Computed values

Crystal & Symmetry & Case & Method & Remark & Result & lab value \\
\hline
ordered Ge$_{0.75}$Si$_{0.25}$O$_2$ & P2/m, no. 10 & - & HSE06 hybrid DFT & - & calculated smallest valence-to-conduction band gap at the same k-point 4.362 eV & - \\
WTe2 & R3m & - & TM & - & calculated smallest valence-to-conduction band gap at the same k-point 1.094 eV & - \\
Ag2GaBO4 & I-4 & +1.5% biaxial strain in the (001) plane & HSE06 hybrid DFT & - & calculated smallest valence-to-conduction band gap at the same k-point 2.422 eV; elastic strain energy 1.899 meV per atom; mean biaxial stress (tension positive) 1.751 GPa & - \\
PoSe$_2$ & C2/m, no. 12 & - & DD-r2SCANH & - & calculated smallest valence-to-conduction band gap at the same k-point 1.418 eV & - \\
CuAg$_3$Si$_2$Se$_6$ & P1, no. 1 & external pressure of 1.5 GPa & r2SCAN meta-GGA & - & calculated smallest valence-to-conduction band gap at the same k-point 1.182 eV & - \\
fergusonite LuTaO$_4$ & C2/c, no. 15 & under uniaxial strain of -1.5% in the [001] direction, other dimensions fixed & DFT (PBEsol) & - & calculated smallest valence-to-conduction band gap at the same k-point 4.091 eV & - \\
Rb$_2$SeCl$_4$IBr & I4mm, no. 107 & +2.25% shear, axes [100] and [001] & DFT (PBEsol) & - & calculated smallest valence-to-conduction band gap at the same k-point 1.946 eV & - \\
NaInBr$_4$ (sodium indium bromide) & I-4, no. 82 & - & DFT (PBEsol) & - & calculated smallest valence-to-conduction band gap at the same k-point 3.084 eV & - \\
Zn4SnSiO8 & F-43m & - & DFT (PBEsol) & - & calculated smallest valence-to-conduction band gap at the same k-point 1.381 eV & - \\
ordered AlP$_{0.5}$Sb$_{0.5}$ & Pmc2$_1$, no. 26 & under uniaxial strain of +2.4% in the [001] direction, other dimensions fixed & TASK & - & calculated smallest valence-to-conduction band gap at the same k-point 1.904 eV & - \\
GaBP$_2$ & P3m1, no. 156 & - & DFT-LDA & - & calculated smallest valence-to-conduction band gap at the same k-point 1.026 eV & - \\
ordered Mg$_{0.5}$Hg$_{0.5}$Te & I-42d, no. 122 & - & SCAN0 & - & calculated smallest valence-to-conduction band gap at the same k-point 2.226 eV & - \\
Rb$_5$LiSOTe & P4mm, no. 99 & - & evGW0@r2SCAN & - & calculated smallest valence-to-conduction band gap at the same k-point 2.982 eV & - \\
MgCd$_2$Se$_2$Te & Cmc2$_1$, no. 36 & - & HSE06 hybrid DFT & - & calculated smallest valence-to-conduction band gap at the same k-point 1.498 eV & - \\
PbNb$_2$O$_6$ (lead niobium oxide) & C2/m, no. 12 & under biaxial strain of +3% in the (001) plane & HSE06 hybrid DFT & - & calculated smallest valence-to-conduction band gap at the same k-point 4.093 eV; elastic strain energy 16.35 meV per atom; mean biaxial stress (tension positive) 5.777 GPa & - \\
Cd$_4$S$_2$SeTe & I-42m, no. 121 & - & M06-SX & - & calculated smallest valence-to-conduction band gap at the same k-point 1.586 eV; harmonic average of the effective mass of holes over crystal directions 0.287 m₀ & - \\
BaTaNbO$_6$ (barium tantalum niobium oxide) & Cm, no. 8 & - & GW (G₀W₀@HSE06) & - & calculated smallest valence-to-conduction band gap at the same k-point 6.186 eV & - \\
chalcopyrite CuInS2 & I-42d & -3% biaxial strain in the (100) plane, other dimensions held & HSE06 hybrid DFT & - & calculated smallest valence-to-conduction band gap at the same k-point 1.410 eV; elastic strain energy 19.25 meV per atom; mean biaxial stress (tension positive) -5.110 GPa & unstrained CuInS2 (chalcopyrite, I-42d): band gap = 1.55 eV \\
YScAl$_2$O$_6$ (yttrium scandium aluminum oxide) & R-3, no. 148 & - & mBEEF & - & calculated smallest valence-to-conduction band gap at the same k-point 5.593 eV & - \\
AuAsO$_4$ & C2/c, no. 15 & - & HSE06 hybrid DFT & - & calculated smallest valence-to-conduction band gap at the same k-point 3.723 eV & - \\
LuAs2P & Pm & on the lattice of LaAs2P & HSE06 hybrid DFT & doubtful & calculated smallest valence-to-conduction band gap at the same k-point 0.752 eV & - \\
AcZn$_2$VN$_4$ (actinium zinc vanadium nitride) & I-42m, no. 121 & - & MN15 & - & calculated smallest valence-to-conduction band gap at the same k-point 4.445 eV & - \\
CuAlSTe & Cc, no. 9 & (001) in-plane biaxial strain of +3%, no out-of-plane cell relaxation & GW (G₀W₀@r2SCAN) & - & calculated smallest valence-to-conduction band gap at the same k-point 1.875 eV & - \\
Hg$_2$Cd$_3$S$_4$Se & R3m, no. 160 & under biaxial strain of +1% in the (0001) plane & r2SCAN meta-GGA & - & calculated smallest valence-to-conduction band gap at the same k-point 0.277 eV & - \\
PbHg$_3$ZnTe$_5$ (lead mercury zinc telluride) & R3m, no. 160 & - & DFT (PBEsol) & doubtful: the gap is so narrow that the bands may be crossed or inverted & calculated smallest valence-to-conduction band gap at the same k-point 0.134 eV & - \\
LiCuGa2Se4 & I-42m & +1% uniaxial strain along [100] & HSE06 hybrid DFT & - & calculated smallest valence-to-conduction band gap at the same k-point 1.565 eV; elastic strain energy 0.307 meV per atom; σ (uniaxial, tension positive) 0.438 GPa & - \\
ZnGa$_4$As$_4$S & R3m, no. 160 & - & SCAN0 & - & calculated smallest valence-to-conduction band gap at the same k-point 2.237 eV & - \\
SiP & C2/m, no. 12 & +1.5% uniaxial strain parallel to [010] & LC-ωPBE & - & calculated smallest valence-to-conduction band gap at the same k-point 5.801 eV & unstrained SiP (Cmc21): band gap = 1.71 eV \\
In$_2$GaPAs$_2$ & Imm2, no. 44 & - & HSE06 hybrid DFT & - & calculated smallest valence-to-conduction band gap at the same k-point 0.791 eV; harmonic average of the effective mass of holes over crystal directions 0.120 m₀ & - \\
BaSrHgSb$_2$ (barium strontium mercury antimonide) & Cmc2$_1$, no. 36 & - & r2SCAN meta-GGA & - & calculated smallest valence-to-conduction band gap at the same k-point 0.375 eV & - \\
PbS$_2$ (lead sulfide) & P6$_3$mc, no. 186 & - & HSE06+D3(BJ) & - & calculated smallest valence-to-conduction band gap at the same k-point 1.027 eV & - \\
InGa$_3$P$_3$Sb & P3m1, no. 156 & external pressure of 3 GPa & HSE06 hybrid DFT & - & calculated smallest valence-to-conduction band gap at the same k-point 0.384 eV & - \\